Calculated properties

crystal & space group & system & measured & theory & remark & result \\
\hline
hexagonal MgAuSb & P63mc & - & - & OFR2 & - & average DOS within approximately ±0.2 eV of the Fermi level 0.209 states/eV per atom \\
Ti4N3 & R-3m & - & - & r2SCAN-L & - & average DOS within approximately ±0.2 eV of the Fermi level 0.537 states/eV per atom \\
trigonal Nb3Cr2Mo4 & P-3m1 & at the lattice parameters of Nb3W2Mo4 & - & LDA (VWN) & doubtful & average DOS within approximately ±0.2 eV of the Fermi level 0.680 states/eV per atom \\
Ba4RhP & C2/m & +1.6% biaxial strain in the (001) plane & - & AM05 & - & average DOS within approximately ±0.2 eV of the Fermi level 0.694 states/eV per atom \\
Tl2MgCl2I2 & I4/mmm & at 1.5 GPa & - & DD-r2SCANH & - & computed energy gap 4.5 eV \\
monoclinic Cd2Sn2SiO8 & C2/m & at p = 7.5 GPa & - & DFT (PBEsol) & - & electron effective mass 0.23 mₑ \\
tetragonal NaAlSe2 & I-42d & under uniaxial strain of +0.8% in the [110] direction & unstrained NaAlSe2 (C2/c): volume = 24.88 Å³/atom (diffraction) & PET-OMat-S+D3(BJ) (machine-learned potential) & - & cell volume per atom 25 Å³/atom \\
triclinic In2SnGeTe4 & P-1 & ordered, space group P-1 & - & DFT (PBEsol) & - & average DOS within approximately ±0.4 eV of the Fermi level 0.411 states/eV per atom; E − E(P2/m ordering) -1.404 meV/atom \\
trigonal ZrTi4Se10 & P-3m1 & - & - & r2SCAN+D3(BJ) & - & elastic constant C33 36.67 GPa; elastic constant C44 14.11 GPa; ν (Hill average) 0.216 \\
triclinic C26H8Cl2F14N2O4 & P-1 & - & - & SevenNet-l3i5+D3(BJ) (machine-learned potential) & - & cell volume per atom 12 Å³/atom \\
trigonal Sr3ZrFeRuO9 & P3m1 & - & - & DFT-LDA & - & average DOS within approximately ±0.4 eV of the Fermi level 0.360 states/eV per atom; spin polarization near the Fermi level -11.17 %; max. atomic spin moment m_s 1.493 μ_B \\
monoclinic PbAg2GeS3Se & P21 & - & - & PET-OMat-S (machine-learned potential) & - & softest optical mode frequency at q = 0 (negative if unstable) 23.92 cm^-1 \\